- hexagonal europium trichloride: DFT (r2SCAN) largest atom-resolved magnetic moment 6.25 μ_B, Js 0.69 T, energy change from FM to the most stable non-FM ordering 3 meV per magnetic atom
- Li2VCl4 (Imma): DFT (r2SCAN) crystal density 2.46 g cm⁻³, ΔE vs. competing phases 3 meV atom⁻¹, cohesive energy 3.78 eV/atom
- Na2H2S3O10F2 (P21212): DD-r²SCANH calculated VBM–CBM gap 11.1 eV
- LiVMoO6 (Cm): r²SCAN+rVV10 V/N 11 Å^3/atom
- K3TlO3 (C2/m): DFT (PBE) ΔEf -1.1 eV/atom
- LiCuP2N4 (I-4): AFQMC on cohesion (with the RPA's size correction) AFQMC atomization energy per atom 4.57 eV/atom, correlation fraction of the cohesive energy (E_coh^corr/E_coh) 50 %
- LaMgBeH7 (P212121): DFT (r2SCAN) crystal density 3.28 g cm⁻³, ΔE vs. competing phases 40 meV atom⁻¹, cohesive energy 2.92 eV/atom
- SnNb3S6 (P63/mcm): DFT (r2SCAN) magnetic moment per atom 0.0 μ_B/atom
- Mn6GaGe (I-4m2): DFT (r2SCAN) crystal density 7.06 g cm⁻³, cohesive energy 3.40 eV/atom, electronic DOS g(EF) 0.52 per eV per atom
- LaCuAl3 (I4mm): DFT (PBE) magnetic moment per atom 0.0 μ_B/atom
- KCo2Ge2 (I4/mmm): DFT (r2SCAN) ΔEf 0.0 eV/atom
- VCoAs (Pnma): DFT (r2SCAN) crystal density 7.95 g cm⁻³, ΔE vs. competing phases -5 meV atom⁻¹, cohesive energy 4.53 eV/atom
- Nb3Mo3Si2 (R32): DFT (r2SCAN) crystal density 8.34 g cm⁻³, ΔE vs. competing phases 33 meV atom⁻¹, cohesive energy 6.13 eV/atom, electronic DOS g(EF) 0.35 per eV per atom
- Ni3AuSb8 (R-3): DFT (r2SCAN) V/N 22 Å^3/atom
- silver antimony sulfide (AgSbS2) (P-1): r²SCAN+rVV10 calculated direct band gap 1.50 eV; vs lab value: AgSbS2 (miargyrite, monoclinic, Cc): band gap = 1.72 eV (powder, diffuse reflectance spectroscopy)
- Cs5Rb3Pt4 (Pm): DFT (r2SCAN) crystal density 6.13 g cm⁻³, ΔE vs. competing phases 60 meV atom⁻¹, cohesive energy 2.45 eV/atom
- CsCuZn2Se3 (P42/mmc): hybrid DFT (HSE06) calculated VBM–CBM gap 1.4 eV
- Ta3FeC3 (P4/nmm): DFT (r2SCAN) crystal density 13.31 g cm⁻³, ΔE vs. competing phases 11 meV atom⁻¹, cohesive energy 7.92 eV/atom, electronic DOS g(EF) 0.27 per eV per atom
- PTO (PbTiO3) (Fd-3m): DFT (PBE) ΔEf -2.1 eV/atom; vs lab value: PbTiO3 (macedonite, P4mm): formation enthalpy = -2.4847 eV/atom (298.15 K)
- Re2B2P (P63/mmc): DFT (PBE) ΔEf -0.3 eV/atom
- PNH4 (P41): r²SCAN+D4 crystal density 1.16 g cm⁻³, ΔE vs. competing phases 39 meV atom⁻¹
- Ba2TiGeO6 (Fm-3m): DFT (r2SCAN) calculated direct band gap 3.04 eV
- Sr2MnTiO6 (Fm-3m): r²SCAN+U V/N 11 Å^3/atom
- La4Y2OsPb2 (Immm): DFT (r2SCAN) V/N 32 Å^3/atom
- RbScInSe3 (C2/m): DFT (r2SCAN) magnetic moment per atom 0.0 μ_B/atom
- copper(II) oxide (CuO) (P42/m): DFT (PBE) magnetic moment per atom 0.0 μ_B/atom
- Na2BeGe3 (Pmmn): r²SCAN+rVV10 magnetic moment per atom 0.0 μ_B/atom
- EuOs2Ge2 (I4/mmm): DFT (r2SCAN) magnetic moment per atom 1.4 μ_B/atom
- BeSiN2 (Cm): hybrid DFT (HSE06) ΔEf -1.3 eV/atom
- Gd2Pt15Cd3 (R-3m): DFT (r2SCAN) V/N 17 Å^3/atom
- FrBaCl3 (I4/mcm): r²SCAN+rVV10 V/N 40 Å^3/atom
- Li3CuCl4 (P-43m): hybrid DFT (HSE06) calculated direct band gap 4.61 eV